Calculated properties

compound & symmetry & case & theory & computed band gap [eV] & expt. \\
\hline
trigonal CdZrN$_2$ & P3m1 & - & vdW-DF3-opt1 & 1.26 & - \\
Ta3ZnN & Cmcm & at 2 GPa & HISS & 0.00 & - \\
monoclinic In$_3$Al$_2$P$_2$N$_2$As & Pm & +1% uniaxial strain along [001] & HSEsol & 0.00 & - \\
wurtzite magnesium telluride & P6$_3$mc & - & HSE06+D3 & 3.38 & band gap 3.49 eV (β, wurtzite, direct) \\
CdSbSe2Cl & C2/m & - & DFT-HSE06 & 1.86 & - \\
tetragonal Cs$_2$CdF$_4$ & I4/mmm & - & DFT-HSE06 & 6.08 & - \\
monoclinic BaSrLaTaO$_6$ & Cm & - & DFT-HSE06 & 5.19 & - \\
monoclinic Ba$_2$Ag$_2$S$_2$Se & C2/m & - & DFT-r2SCAN & 1.40 & - \\
triclinic C$_8$H$_7$BrO$_2$ & P$\bar{1}$ & at 8 GPa & rVV10 & 1.77 & - \\
monoclinic Sn$_3$SeTe$_2$ & C2/c & -1.6% biaxial strain in the (001) plane & DFT-HSE06 & 0.00 & - \\
tetragonal Sr$_2$PtH$_4$ & I4/mmm & - & DFT (LDA) & 1.01 & - \\
triclinic Zr$_4$Pt$_2$NiPd & P1 & P1 order with 56% unlike pairs & r2SCAN+rVV10 & 0.00 & - \\
monoclinic C$_{18}$H$_{14}$N$_2$O$_2$Te$_2$ & P2$_1$/c & - & HSE06+D3(BJ) & 2.34 & - \\
trigonal Co$_3$Pt$_2$ & P$\bar{3}$m1 & - & WC & 0.00 & - \\
In2Zn2O5 & P-3m1 & - & GW (G0W0 from PBE) & 1.92 & In2Zn2O5 (phase not stated): band gap 2.9 eV (3.6e+20 carriers per cm³) \\
tetragonal KNa$_2$AsO$_4$ & I$\bar{4}$2m & - & DFT (LDA) & 3.45 & - \\
orthorhombic MnCo$_5$Tl$_6$ & Cmmm & +2% biaxial strain in the (001) plane, other dimensions held & DFT-HSE06 & 0.00 & - \\
Ga2TeSe & P-3m1 & P-3m1 order with 17% unlike pairs & r2SCAN0 & 1.81 & GaTe0.5Se0.5 (alloy, monoclinic, C2/m): band gap 1.8 eV (nanostructure, photoluminescence) \\
rhombohedral calcium indium sulfide & R3m & - & HSE06+D3(BJ) & 1.80 & CaIn2S4 (Fd-3m): band gap 1.98 eV \\
tetragonal SrAu$_2$Ga$_2$ & P4/nmm & at 4 GPa & DFT-HSE06 & 0.00 & - \\
trigonal CdTiTeO$_6$ & P$\bar{3}$1c & - & DFT-HSE06 & 3.94 & - \\
tetragonal ordered NiS$_{0.5}$Se$_{0.5}$ & P$\bar{4}$m2 & on the lattice of Pt2SSe & PBEsol+DMFT & 0.00 & - \\
rhombohedral FeCo$_3$Au$_3$ & R3m & - & MS-B86bl & 0.00 & - \\
monoclinic C$_{13}$H$_{10}$N$_4$Te$_5$ & C2 & - & r2SCAN+D4+SOC & 1.37 & - \\
orthorhombic C$_{26}$H$_{18}$N$_4$Ni & Cmc2$_1$ & - & DFT (LDA) & 1.28 & - \\
rhombohedral Mg$_3$Pb$_4$S$_7$ & R$\bar{3}$m & - & DFT-HSE06 & 0.45 & - \\
tetragonal Fe$_2$Pt$_5$Zn & I4/mmm & spins alternating (100) planes & DFT-PBEsol & 0.00 & - \\
monoclinic MgCrF$_5$ & C2/c & - & vdW-DF-C09 & 1.13 & - \\
kagome iron germanide & - & +2.4% uniaxial strain along [11-20], other dimensions held & AM05 & 0.00 & unstrained FeGe (hexagonal kagome (CoSn type), P6/mmm): band gap 0 eV (metallic, no gap) \\
orthorhombic Nb$_3$Mo$_{13}$ & Amm2 & at 10 GPa & DFT-HSE06 & 0.00 & - \\
monoclinic Zn$_2$Ge$_3$O$_8$ & C2/m & - & DD-RSH-CAM & 5.81 & - \\
trigonal La$_2$CAt$_2$ & P$\bar{3}$m1 & - & OFR2 & 0.41 & - \\